Calculated properties

formula & space group & case & method & remark & result & experiment \\
\hline
Au₂SbCuIn₂ & P4̄m2 & - & HSE & - & calculated bandgap 0.00 eV & - \\
MoAgNi₂ & Pmm2 & - & r²SCAN & - & D(E) averaged from about 0.2 eV below to about 0.2 eV above EF 1.041 states/eV per atom; mean Fermi velocity ⟨vF⟩ 2.617 10⁵ m/s; ħω_p (directional average) 4.449 eV; ρ0λ averaged over transport directions 8.483 10⁻¹⁶ Ω m² & - \\
C₂H₃AgClN & P2₁/m & at 3 GPa & r²SCAN+D3(BJ) & - & average volume per atom 11.5 Å³ per atom & - \\
MgInBr₃ & Pm3̄m & - & HISS & - & calculated bandgap 4.36 eV & - \\
WNi₄Cu & F4̄3m & - & MACE-MPA-0 (machine-learned potential) & - & bulk modulus K 260 GPa & - \\
TiAu₂Cu & P4mm & - & PBEsol+DMFT & - & largest long-lived d-shell local moment in the paramagnetic state 0.567 μ_B; largest instantaneous d-shell moment m_inst 1.714 μ_B; m*/m_band 1.446 & - \\
Pb₂Cd₂S₃Te & Cm & -0.8% uniaxial strain along [010] & r²SCAN & doubtful: this method may have relaxed the cell to another structure than the given one & minimum optical phonon frequency ω_min at the Γ point (imaginary modes negative) 15.29 cm^-1 & - \\
CaO & - & - & rigid-ion Morse (force field) & - & average volume per atom 13.6 Å³ per atom & volume 13.92 Å³/atom (300 K, diffraction) \\
Hf₂TiAlC₄ & Pmmm & - & GGA-PBEsol & - & D(E) averaged from about 0.2 eV below to about 0.2 eV above EF 0.323 states/eV per atom; polycrystalline shear modulus in the Voigt-Reuss-Hill approximation 147.6 GPa; Hill-averaged Young's modulus 365.0 GPa; isotropic Poisson ratio (VRH) 0.237; longitudinal sound velocity vl (polycrystalline) 6.936 km s⁻¹; transverse elastic wave velocity in the polycrystal 4.073 km s⁻¹ & - \\
3C-SiC & - & +1.5% biaxial strain in the (110) plane & GFN1-xTB (tight binding) & - & strain energy per atom 7.184 meV per atom; average in-plane stress (tensile positive) 6.670 GPa & - \\
SrSc₂S₂Se₂ & Cccm & - & PET-OMAD-S (machine-learned potential) & - & E_f -1.75 eV atom⁻¹ & - \\
IrNi & Pm3̄m & on the lattice of IrAl & LDA & - & D(E) averaged from about 0.2 eV below to about 0.2 eV above EF 1.412 states/eV per atom; mean Fermi velocity ⟨vF⟩ 3.552 10⁵ m/s; maximum atom-resolved spin moment 0.000 μ_B & - \\